First-principles data

According to DFT (PBE), SnPb [R-3m] (+1.5% equibiaxial strain in (10-10)) has a lowest ω_opt(Γ) (< 0 if imaginary) of 25.54 1/cm.
At the optB86b-vdW level, Pd3CoGeSi3 [Pm] shows an electronic density of states near the Fermi level (within about 0.2 eV) of 0.292 states/eV per atom.
According to DFT (PBEsol), GeSi3 [R3m] (-1% equibiaxial strain in (0001)) has an ε⊥ (normal to the (0001) plane) of 0.454 %.
According to DFT (PBEsol), GaAl3Cd2S8 [C2] (+4.5% biaxial strain in (010), no Poisson relaxation) has a ΔE vs. the undeformed cell of 21.53 meV/atom and an average in-plane normal stress (+ tensile, − compressive) of 3.366 GPa.
According to PET-OMat-S (machine-learned potential), laurite (RuS2) (+0.75% equibiaxial strain in (001)) has an average volume per atom of 15 A^3/atom. Measurements on unstrained RuS2 (Pa-3) find a volume of 14.72 Å³/atom (diffraction).
At the DFT (PBEsol) level, a 2D sheet of GeAsSe shows an ionisation energy of 5.7 eV.
According to PET-OMat-S (machine-learned potential), Zn3Pb2S4Se [Imm2] has a lowest ω_opt(Γ) (< 0 if imaginary) of -48.33 1/cm.
At the rSCAN level, Cs2Pb2I3Br3 [Pmm2] shows a calculated energy band gap of 1.7 eV. When Cs2Pb2I3Br3 (alloy, Pnma) is measured, the band gap is 2.17 eV (film, 295 K, optical absorption).
According to MACE-MPA-0+D3(BJ) (machine-learned potential), AlScMgO4 [R3m] has an average volume per atom of 11 A^3/atom.
According to rVV10, NbTiN2 [P4/mmm] has an average volume per atom of 10 A^3/atom.
At the DFT (PBE) level, TiO2 [C222_1] shows an ε∞ (isotropic average) of 3.208 and a directionally averaged long-wavelength refractive index of 1.791. Experimentally, TiO2 (anatase, I41/amd) has a refractive index of 2.6 (at 589 nm, single listed index). Experimentally, TiO2 (rutile, P42/mnm) has an electronic permittivity of 7 (single crystal, direction not clearly stated).
According to r2SCAN meta-GGA, a 2D sheet of SnZrSe4 has an E_vac − EF of 6.0 eV.
At the PBE+U level, CdGdK2Sb2 [Pmc2_1] shows a maximum local spin moment of 7.030 μB.
At the DFT (PBEsol) level, a 2D sheet of Sn3S5Se shows a calculated Eg (direct) of 1.087 eV.
According to BLYP, D022 Al3Hf has an average volume per atom of 18 A^3/atom.
At the DFT (PBEsol) level, cristobalite-type BAsO4 [I-4] shows a calculated Eg (direct) of 4.843 eV.